DFT results

| compound | space group | case | functional | remark | result | measured |
|---|---|---|---|---|---|---|
| LaEuV2O8 | I-4m2, tetragonal | - | HSE06 | - | total magnetic moment per atom 0.50 μB per atom | - |
| TaNbWSe4S2 | Cm, monoclinic | nanosheet, 1L | PBE+D3(BJ) | doubtful | ionisation energy 5.53 eV | - |
| Li2FeCoP2 | P-4m2, tetragonal | - | PBE | - | density of states N(E) averaged over approximately EF ± 0.4 eV 0.314 states/eV per atom | - |
| ordered LiTa0.5Nb0.5O3 | R3, rhombohedral | - | PBEsol | - | cell volume per atom 10.6 Å³ per atom | - |
| ordered BaZr0.5Ti0.5O3 | Fm-3m, cubic | Pb on the Ba site, site fraction 1/8 | PBE | - | substitutional energy 4.04 eV | - |
| CsKGeF6 | P3m1, trigonal | - | PET-MAD-S 1.6+D3(BJ) (machine-learned potential) | - | Debye temperature from elastic wave velocities 230.2 K | - |
| TaNbSe8 | P422 | (100) surface, 5.9 Å film | PBEsol | - | surface energy σ 0.19 J m-2 | - |
| WMoAl10 | P312 | - | PBE | - | bulk modulus K 122 GPa | - |
| Bi2Se2S | Pnma, orthorhombic | - | PET-OMat-S (machine-learned potential) | - | cell volume per atom 29.6 Å³ per atom | - |
| Fe5PtNi4 | P4/mmm | (110) surface, 7.2 Å film | PBEsol | - | E_vac − EF 4.84 eV | - |
| Ta2O5 | Cm, monoclinic | - | r2SCAN | - | cell volume per atom 12.9 Å³ per atom | Ta2O5 (Pmmm): volume = 12.73 Å³/atom (diffraction) |
| Al3GaSb3Bi | Pmm2 | - | PBEsol | - | avg. distance from Al to its 4 NNs 2.692 Å | - |
| ordered In0.4Al0.6As | C2, monoclinic | - | PBEsol | - | theoretical density 4.582 g/cm3; average distance from each atom to its closest neighbor 2.493 Å; b-axis length 5.840 Å; length of lattice vector c 9.216 Å; β angle of the conventional unit cell 134.9 degrees; avg. distance from Al to its 4 NNs 2.464 Å | - |
| W2CoPtP2 (100) surface | Pmn21, orthorhombic | film thickness 5.9 Å | MACE-MPA-0 (machine-learned potential) | - | surface energy σ 1.63 J m-2 | - |
| Co2NiSi6 (100) surface | I4/mmm, tetragonal | film thickness 7.6 Å | PBEsol | - | E_vac − EF 5.08 eV | - |
| InI (001) surface | Cmcm, orthorhombic | film thickness 9.3 Å | LDA | doubtful: it includes the strain energy of another functional's geometry | surface energy σ 0.23 J m-2 | - |
| SnCuO2 | P4mm, tetragonal | - | rVV10 | doubtful | density of states N(E) averaged over approximately EF ± 0.4 eV 0.383 states/eV per atom | - |
| wurtzite AlN | P63mc | (10-10) surface, 13.5 Å film | PBEsol | - | ionisation energy 5.77 eV | AlN (P63mc): ionisation energy = 9.5 eV (air-exposed epitaxial film, unchanged after sputter and anneal, synchrotron ARUPS) |
| BiSb3Te6 | - | nanosheet | LDA | - | theoretical largest energy gap near the Fermi level 0.719 eV; theoretical gap between the highest occupied and lowest unoccupied levels 0.719 eV | - |
| Ba3N | P-31m, trigonal | neutral N vacancy, 24-site supercell, μ_Ba at the Ba-rich limit | MACE-MPA-0 (machine-learned potential) | - | defect formation energy 0.46 eV | - |
| Nb2CN (11-20) surface | P3m1, trigonal | film thickness 9.9 Å | vdW-DF-C09 | doubtful: it includes the strain energy of another functional's geometry | surface energy σ 1.89 J m-2 | - |
| Ag3Li3Ga2 | P-6m2, hexagonal | Cd on the Ag site, site fraction 1/9 | PBE | doubtful: it includes the strain energy of another functional's geometry | substitutional energy -0.05 eV | - |
| BeZn2S3 (11-20) surface | P3m1, trigonal | film thickness 5.5 Å | LAK | - | theoretical bandgap 3.17 eV | - |
| ordered Zn0.25Hg0.75S | P-43m, cubic | - | PBE+D3 | - | cell volume per atom 24.1 Å³ per atom | - |
| Ge2Si | C2/m, monoclinic | Mn on the Si site (next to 4 Ge), 25% Mn-doped | r2SCAN | - | unit-cell parameter a 20.83 Å; b-axis length 3.960 Å; length of lattice vector c 6.858 Å; average of the 4 shortest interatomic distances from the doping site 2.449 Å; volume change per atom 1.603 % | - |
| ordered TlCl0.5Br0.5 (11-20) surface | R-3m, rhombohedral | film thickness 9.1 Å | PBE | doubtful: it includes the strain energy of another functional's geometry | surface energy σ 0.09 J m-2 | - |
| Ag3SBr | R3, rhombohedral | - | r2SCAN | - | unit-cell parameter a 6.764 Å; length of lattice vector c 8.467 Å | - |
| ordered Al0.5Ga1.5O3 | R3, rhombohedral | - | RPBE | doubtful: it includes the strain energy of another functional's geometry | ΔEf -1.90 eV per atom | - |
| CrB-type CaSi (100) surface | - | film thickness 9.0 Å | PBEsol | - | average distance from each atom to its closest neighbor 2.715 Å; film thickness measured between the outermost atomic centers 6.858 Å; shortest interatomic distance 2.357 Å | - |
| NaLaO2 (11-20) surface | R-3m, rhombohedral | film thickness 5.5 Å | PBE+D3 | doubtful: it includes the strain energy of another functional's geometry | surface energy σ 1.50 J m-2 | - |
| NbSeTe | P-6m2 | - | PBE+D3(BJ) | doubtful | density of states N(E) averaged over approximately EF ± 0.4 eV 0.809 states/eV per atom | - |
| LiAg2 | P-3m1, trigonal | Cd on the Li site, site fraction 1/9 | PET-OMat-S (machine-learned potential) | - | substitutional energy 0.02 eV | - |